DFT results

With r²SCAN, we obtain for Ba3FeBi2O9 (space group P-3m1) a unit-cell edge length a of 5.943 Å, a cell length c of 7.306 Å, a density ρ of 7.653 g/cc, an average nearest-neighbor distance of 2.249 Å, a shortest Fe–X distance (X in the first shell) of 2.015 Å and a longest Fe bond length in the first coordination shell of 2.015 Å. Experimentally, TiAl2 (Cmmm) has a volume of 16.09 Å³/atom (diffraction). Calculations on TiAl2 (space group P6/mmm) with DFT-LDA yield an atomic volume of 15.3 Å³/atom. With PET-MAD-S 1.6+D3(BJ) (machine-learned potential), we obtain for tetragonal In2Al2PAs3 (space group #115) ((110)-plane biaxial strain: +2%, cell clamped out of plane) (remark: without LO-TO splitting) an ω_max(Γ) of 370 cm-1. With PET-OMAD-S (machine-learned potential), we obtain for Y4S2TeSeH4 (space group C2/m) an atomic volume of 16.0 Å³/atom. Calculations on trigonal Hg3Zn5S7Se (space group #156) with r²SCAN (remark: doubtful) yield an orientation-averaged phonon thermal conductivity at 300 K of 1.229 W m⁻¹ K⁻¹. Calculations on trigonal Sr2YS3 (space group #164) with DFT-LDA yield a DOS near E_F (about ±0.2 eV) of 0.228 states/eV per atom. With PET-OMat-S (machine-learned potential), we obtain for cubic NiPtGe (space group #216) a polycrystalline shear modulus in the Voigt-Reuss-Hill approximation of 12.54 GPa, a VRH Young's modulus of 36.65 GPa, a C11 of 156.9 GPa, a C12 of 155.7 GPa, a C44 of 39.04 GPa and a Poisson's ratio (Hill) of 0.461. Experimentally, MgS (Fm-3m) has a highest zone-centre phonon of 240 cm⁻¹ (infrared spectroscopy). With GGA-PBEsol, we obtain for rhombohedral magnesium sulphide (space group #160) (remark: without LO-TO splitting) an ω_max(Γ) of 369 cm-1. Calculations on tetragonal Nb2W2CN (space group #119) with SevenNet-l3i5 (machine-learned potential) yield a bulk modulus B_0 of 196 GPa. Calculations on orthorhombic Zr5Cr (space group #65) with PET-OMat-S (machine-learned potential) (remark: doubtful: it relaxed to a cell whose proportions differ from the given one's by over 8%) yield an atomic volume of 21.3 Å³/atom. With PET-OMAD-S+D3(BJ) (machine-learned potential), we obtain for ε-indium monoselenide ([0001] axis strained uniaxially by +2.4%) an atomic volume of 27.8 Å³/atom. Calculations on tetragonal SrCuFeB2 (space group #119) with GGA-PBEsol yield a bulk modulus B_0 of 85 GPa. With HSE, we obtain for monoclinic SnLa2TiO6 (space group #14) a density ρ of 6.276 g/cc, an average nearest-neighbor distance of 2.093 Å, a unit-cell edge length a of 5.663 Å, a unit-cell parameter b of 6.064 Å, a cell length c of 10.05 Å and a conventional unit cell angle β of 124.0 °. With DFT-LDA, we obtain for tetragonal RbAuC2 (space group #123) a calculated direct band gap of 1.842 eV. With GGA-PBEsol, we obtain for Nb3Ru (space group Pm-3n) a bulk resistivity at room temperature of 28.9 micro-ohm cm. With r²SCAN, we obtain for CdHg4Zn3Te8 (space group R3m) (remark: without LO-TO splitting) an ω_max(Γ) of 188 cm-1. Calculations on rhombohedral CdGaPSe (space group #160) with PET-MAD-S 1.6 (machine-learned potential) yield a lowest zone-centre optic mode frequency (negative when imaginary) of 53.04 cm-1. With r²SCAN, we obtain for monoclinic CsCl2 (space group #12) an atomic volume of 39.2 Å³/atom. With GGA-PBEsol, we obtain for hexagonal dititanium nitride (space group #194) a c-axis resistivity scaling figure of merit (ρ_0λ) of 12.39 10⁻¹⁶ Ω m². With GGA-PBEsol, we obtain for orthorhombic LaYBi2O4Se2 (space group #38) a bulk modulus B_0 of 81 GPa. As measured, HfSi (Pnma) has a volume of 16.97 Å³/atom (diffraction). Calculations on orthorhombic hafnium monosilicide (space group #63) with SevenNet-l3i5 (machine-learned potential) yield an atomic volume of 17.1 Å³/atom. Calculations on rhombohedral CaMgTi2O6 (space group #146) with DFT-LDA yield a highest Gamma-point phonon wavenumber of the calculated cell of 749.0 cm-1 and an alloy formation enthalpy from the R-3 parent compounds MgTiO3 and CaTiO3 of 5.671 meV/atom. Measurements on unstrained NiSn (P63/mmc) find a volume of 18.18 Å³/atom (diffraction). Calculations on hexagonal NiSn (space group #194) ([0001] axis strained uniaxially by +0.75%) with HSE yield an atomic volume of 16.9 Å³/atom. Calculations on Al2PBi (space group I-42d) (-1.5% uniaxial strain along [001]) with PET-OMat-S (machine-learned potential) yield an atomic volume of 26.1 Å³/atom. Calculations on orthorhombic Cd3ZnSe4 (space group #38) with HSE yield a unit-cell edge length a of 4.258 Å, a unit-cell parameter b of 8.535 Å, a cell length c of 12.09 Å, a density ρ of 5.431 g/cc, an average nearest-neighbor distance of 2.567 Å and a shortest Se–X distance (X in the first shell) of 2.497 Å. Calculations on tetragonal PtAg2Zn3 (space group #123) with GGA-PBEsol (remark: without LO-TO splitting) yield an ω_max(Γ) of 198 cm-1. Calculations on O1-NiO2 (space group P-3m1) (+1.2% shear strain between [1-100] and [0001]) with HSE06+D3 yield a calculated direct band gap of 2.843 eV, an E_strain of 0.047 meV/atom and a shear stress component of -0.015 GPa. With PET-OMAD-S (machine-learned potential), we obtain for hexagonal PtAgZn6 (space group #187) a lowest zone-centre optic mode frequency (negative when imaginary) of 80.18 cm-1. With GGA-PBEsol, we obtain for tetragonal BaAuIn3 (space group #107) (remark: without LO-TO splitting) an ω_max(Γ) of 152 cm-1. With PET-OMat-S (machine-learned potential), we obtain for monoclinic Cs2AuInH6 (space group #8) (remark: without LO-TO splitting) an ω_max(Γ) of 2025 cm-1. Calculations on tetragonal HfCr2N (space group #129) with OFR2 yield a formation energy from the elements of -0.87 eV atom⁻¹. Calculations on Zr2TiCo6Sn3 (space group Immm) with r²SCAN yield an average distance from Ti to its 8 nearest neighbors of 2.630 Å.